Calculated properties

crystal, symmetry, system, theory, result, expt.
defect chalcopyrite ZnGa₂S₄, -, -, "HSE06 with spin-orbit coupling, on the junction's k-mesh", calculated Eg of the junction material (with SOC) 3.57 eV, -
alpha-Na₂UO₄, -, -, "a photodiode's simulation (drift-diffusion, with HSE06's gap and AMSET on r2SCAN's bands)", photodiode 3 dB bandwidth 0.11 GHz; η × f_3dB 0.11 GHz; saturation current density J_sat 7.1 A/cm²; quantum efficiency under 248 nm illumination 100 %, -
BaZrTe₃, Pnma, -, HSE06, calculated bandgap 0.29 eV, -
NiNbO₃, P-1, -, r2SCAN+U, calculated bandgap 0.73 eV, -
Sn2GeO6, P42/mnm, "temperature: 300, mass of: Ge, mass: 47.9", "Boltzmann equation in the hybrid HSE06, with Ge's mass set to 47.9", "relative coherence contribution to the lattice thermal conductivity at room temperature (BTE, HSE06, mass of one element modified) 1.44 %; 4ph share of the total scattering rate of heat-carrying phonons at room temperature (HSE06 phonon BTE, mass substitution on one element) 2.8 %; MFP above which phonons carry half of the heat at room temperature (HSE06 Boltzmann transport, mass of one element altered) 95.5 nm; κL along a at room temperature (HSE06 BTE, one element's mass changed) 27.03 W/(m·K); lattice thermal conductivity along the b axis at room temperature from the Boltzmann transport equation in HSE06 with the atomic mass of one element changed 27.03 W/(m·K); lattice thermal conductivity along the c axis at room temperature (BTE, HSE06) with the atomic mass of one element altered 31.74 W/(m·K)", -
PrGeO, R-3m, (10-14)-oriented surface, r²SCAN, surface formation energy 0.78 J/m², -
GdCoRu, Imma, -, "Meep, on r2SCAN", wire-grid polarizer extinction ratio at 193 nm 14.7 dB; wire-grid polarizer transmittance at 193 nm 28 %, -
Mg₄Pt₂GaGe, P-6m2, -, r²SCAN, V/N 17.6 Å³/atom, -
CaLa₂Co, R3m, -, r²SCAN, calculated bandgap 0.00 eV, -
ZnAlAsS, Pca2₁, -, r2SCANh, calculated bandgap 3.15 eV, -
Na3TlO2, Pnma, -, HSE06, "calculated smallest direct band-gap energy Eg,dir 3.08 eV", -
β-MoGe₂, I4/mmm, -, r²SCAN, V/N 15.1 Å³/atom, MoGe2 (Pnma): volume = 15.65 Å³/atom (diffraction)